Computed values

Task: estimate the MACE-MPA-0 (machine-learned potential) result for LuCu4Au (F-43m).
Answer: average volume per atom 15 Å3/atom

Task: estimate the rVV10 result for Bi2Te3-type In2Te3.
Answer: average volume per atom 32 Å3/atom
Measurements on In2Te3 (F-43m) find a volume of 35.18 Å³/atom (diffraction).

Q: What does vdW-DF-C09 give for SrCu2O3 (Cmmm) (under 10 GPa pressure)?
A: The average volume per atom is 12 Å3/atom.

Task: estimate the PBEsol result for LiCuGa2Se4 (I-4) (-0.75% strain applied along the [110] axis).
Answer: average volume per atom 22 Å3/atom